* magnesium tin oxide (MgSn$_{2}$O$_{3}$) (space group No. 59), neutral Vac$_\text{Mg}$ center, 24-atom cell: HSE06+D3(BJ) theoretical gap between the highest occupied and lowest unoccupied levels 0.000 eV
* hafnium nickel germanide (HfNiGe) (space group No. 216), (1 1 0) surface plane, 10.2 Å film: HSE03 (remark: doubtful) electron work function 4.14 eV
* In5P4Sb, (010) film, about 11 Å thick ({110} on the underlying cubic axes): TASK conduction band minimum below the vacuum level 3.56 eV
* Ir5GaAl4 (space group P4/mmm), neutral Ir vacancy (site 2 of 3), 40-atom cell: r²SCAN+SOC near-Fermi-level density of states (DOS, window half-width ≈ 0.4 eV) 0.211 states/eV per atom
* Al$_{2}$As$_{5}$B$_{2}$In (11-20) (space group No. 160), 5.7 Å film: HSE06 conduction band minimum below the vacuum level 4.09 eV
* hafnium zirconium oxide (HfZrO) (space group No. 156): r²SCAN elastic stiffness coefficient c$_{33}$ 307.6 GPa, elastic stiffness coefficient c$_{44}$ 113.4 GPa, Poisson's ratio (Hill) 0.251, isotropic aggregate V$_{P}$ 5.666 km s⁻¹, transverse sound velocity v$_{t}$ of the polycrystalline aggregate 3.268 km s⁻¹, Debye temperature from elastic constants 431.5 K
* ordered ZrTe$_{0.75}$Se$_{0.25}$ (space group No. 6): SevenNet-0 (machine-learned potential) (remark: doubtful: the cell and its end members may not have kept one structure) mixing energy relative to ZrTe and ZrSe in the Pnma structure 29.65 meV/atom
* rubidium sodium ruthenium fluoride (Rb2NaRuF6) (space group Fm-3m), neutral F monovacancy (V_{F}), supercell of 30 atoms: HSE06 total spin moment m$_{s}$ of the cell 4 Bohr magnetons, maximum atom-resolved spin moment 1.549 Bohr magnetons
* intermetallic SrIr$_{2}$In$_{2}$ (1 0 0) (space group No. 129), 6.7 Å film: HSE06 (remark: doubtful: it includes the strain energy of another functional's geometry) surface energy γ 1.10 J m-2
* intermetallic MoCo$_{5}$ (10-10) (space group No. 189), 3.8 Å film: r²SCAN+rVV10 magnetic moment per atom 1.67 μ_B/atom
* SnGe4 (space group Cm), Bi substituting for Sn (site 1 of 2), 1 in 6: r²SCAN lattice parameter a 13.77 Å, cell length b 4.165 Å, c 10.22 Å, ⟨d⟩ from the doped site to its 4 NNs 2.750 Å, lattice volume change on a per-atom basis 1.717 %
* intermetallic Ti$_{2}$Pt$_{9}$In (space group No. 123), W$_\text{Ti}$ center, 1 in 4: HSE06 (remark: doubtful: it includes the strain energy of another functional's geometry) substitution energy E$_{sub}$ 3.13 eV
* ordered MnSi$_{0.5}$Ge$_{1.5}$ (space group No. 38): HSE12s (remark: not the ground state) near-Fermi-level density of states (DOS, window half-width ≈ 0.4 eV) 0.379 states/eV per atom, spin polarization P close to the Fermi level -17.75 %, maximum atom-resolved spin moment 3.604 Bohr magnetons
* La9In3O2 (space group P-3m1), neutral In interstitial, 28-atom cell, from the pure elements: PBEsol E$_{f}$ 1.77 eV
* silver indium selenide (AgInSe$_{2}$) (space group No. 166): LDA near-Fermi-level density of states (DOS, window half-width ≈ 0.4 eV) 0.363 states/eV per atom
* SiTe (space group No. 36), Sn$_\text{Si}$ center, 1 in 24: HSE06+D3(BJ) theoretical largest gap near E$_{F}$ 1.265 eV, theoretical gap between the highest occupied and lowest unoccupied levels 1.265 eV; vs measured: undoped SiTe (amorphous): optical gap 1.24 eV (mobility edge to mobility edge transition, pump-probe reflectivity)
* intermetallic Co$_{3}$Ni (space group No. 194): vdW-DF2 near-Fermi-level density of states (DOS, window half-width ≈ 0.4 eV) 0.920 states/eV per atom, spin polarization P close to the Fermi level -52.72 %, maximum atom-resolved spin moment 1.600 Bohr magnetons
* ordered In$_{0.6}$Ga$_{0.4}$P$_{0.8}$Sb$_{0.2}$ (11-20) (space group No. 160), 4.1 Å film: PBEsol+D3 IP 5.35 eV
* BKS$_{2}$ (space group No. 167): HSE06 theoretical largest gap near E$_{F}$ 3.842 eV, theoretical gap between the highest occupied and lowest unoccupied levels 3.842 eV
* Mn3N2 (space group I4/mmm): HSE03 maximum atom-resolved spin moment 3.478 Bohr magnetons; vs measured: ordered moment 3.4 μB (for Mn, 11 K, neutron powder diffraction)
* intermetallic RuCo$_{2}$Ni$_{3}$Al$_{6}$ (1 0 0) (space group No. 10), 12.1 Å film: r²SCAN magnetic moment per atom 0.13 μ_B/atom
* AgCuS6 (space group C2/m), sheet, 1 layer: r²SCAN+D3(BJ) theoretical band gap 0.00 eV
* C$_{2}$N$_{2}$NbZr$_{3}$ (11-20) (space group No. 166), 4.8 Å film: r²SCAN+SOC near-Fermi-level density of states (DOS, window half-width ≈ 0.2 eV) 0.411 states/eV per atom
* intermetallic CaZr$_{4}$Zn$_{5}$ (1 0 1) (space group No. 123), 6.6 Å film: r²SCAN near-Fermi-level density of states (DOS, window half-width ≈ 0.2 eV) 1.056 states/eV per atom
* ordered SnSi$_{2.5}$Ge$_{2.5}$C (space group No. 1), neutral Ge$_\text{Si}$ center (site 3 of 5), 28-atom cell, from the pure elements: HSE06 (remark: doubtful: it includes the strain energy of another functional's geometry) E$_{f}$ 0.29 eV
* Pd$_{6}$Sb$_{2}$Si (space group No. 157), As$_\text{Sb}$ center, 1 in 12: PBEsol substitution energy E$_{sub}$ 0.14 eV
* ordered In$_{0.4}$Ga$_{0.6}$As$_{0.4}$Sb$_{0.6}$ (space group No. 8): r²SCAN lattice parameter a 14.31 Å, cell length b 4.323 Å, c 10.59 Å
* magnesium rhodium silicide (Mg$_{2}$RhSi) (space group No. 194): HSE06 theoretical band gap 0.00 eV
* calcium cobalt carbide (CaCoC) (space group No. 129): r²SCAN lattice parameter a 3.337 Å, c 8.318 Å, theoretical density 3.982 g/cm³, mean NN distance 2.219 Å, average distance from C to its 4 nearest neighbors 1.949 Å
* ordered In$_{3}$Ga$_{6}$As$_{1.5}$Sb$_{6.5}$Bi (space group No. 143), far pair: r²SCAN minimum Bi–Bi separation 8.399 Å
* MnP-type TeZr (1 1 0) (space group No. 62), 5.0 Å film: r²SCAN+D3(BJ)-ATM+SOC near-Fermi-level density of states (DOS, window half-width ≈ 0.2 eV) 1.037 states/eV per atom
* ordered In$_{0.375}$Ga$_{0.625}$Sb (space group No. 25), neutral Vac$_\text{Sb}$ center (site 1 of 6), 32-atom cell: PBEsol theoretical gap between the highest occupied and lowest unoccupied levels 0.000 eV